SnAl4O8 (C2/m, monoclinic) was studied in hybrid DFT (HSE06), where its calculated direct band gap equals 5.548 eV.

Within DFT (LDA), IrNaK2H6 (Fm-3m, cubic) (biaxially strained by +1.6% in the (110) plane) is found to have a calculated direct band gap of 2.352 eV.

Within HISS, BeHg2MgTe4 (P-4m2, tetragonal) is found to have a calculated direct band gap of 1.770 eV and a hole conductivity effective mass (directional harmonic mean) of 0.239 mₑ.

Within MN12-SX, AlInO3 (R3m, rhombohedral) (pressure: 12 GPa) is found to have a calculated direct band gap of 4.047 eV.

Within hybrid DFT (HSE06), PbHgSe2 (Pmc2_1, orthorhombic) is found to have a calculated direct band gap of 1.759 eV.

Within r2SCAN+D3(BJ), distrontium stannate (Cmce, orthorhombic) (biaxially strained by -1% in the (100) plane) is found to have a calculated direct band gap of 3.956 eV. As measured, unstrained Sr2SnO4 (Cmce) has an optical gap of 4.6 eV (roughly, at an unstated temperature, by optical absorption).

Al2La2TeSe3 (Pm, monoclinic) (fixed La2Ga2TeSe3 cell) was studied in hybrid DFT (HSE06), where its calculated direct band gap equals 1.138 eV.

AuSeH (P-1) was studied in HISS, where its calculated direct band gap equals 1.664 eV.

Within PBE0-1/3, B2PAs (I-42d, tetragonal) (biaxially strained by -0.8% in the (100) plane) is found to have a calculated direct band gap of 3.091 eV.

Within DD-r2SCANH, ZnCs2O2 (I4/mmm, tetragonal) is found to have a calculated direct band gap of 4.944 eV.

Within sX-LDA, Zn4RhSc (F-43m, cubic) (uniaxially strained by +2.4% along [001]) is found to have a calculated direct band gap of 0.598 eV.

Within Hartree-Fock+SOC, CdAt2 (R-3m, rhombohedral) (pressure: 1 GPa) is found to have a calculated direct band gap of 6.843 eV.

Within hybrid DFT (HSE06), CsK2I3 (P-3m1) is found to have a calculated direct band gap of 4.808 eV.

Within GLLB-SC, GeSi2N4 (Fd-3m, cubic) (pressure: 2.5 GPa) is found to have a calculated direct band gap of 5.069 eV.

PtSr2Se (P4/mmm, tetragonal) was studied in DD-RSH-CAM, where its calculated direct band gap equals 1.947 eV.

SrBaSeSO8 (P3m1, trigonal) (+1% biaxial strain parallel to (10-10), zero out-of-plane strain) was studied in hybrid DFT (HSE06), where its calculated direct band gap equals 6.128 eV.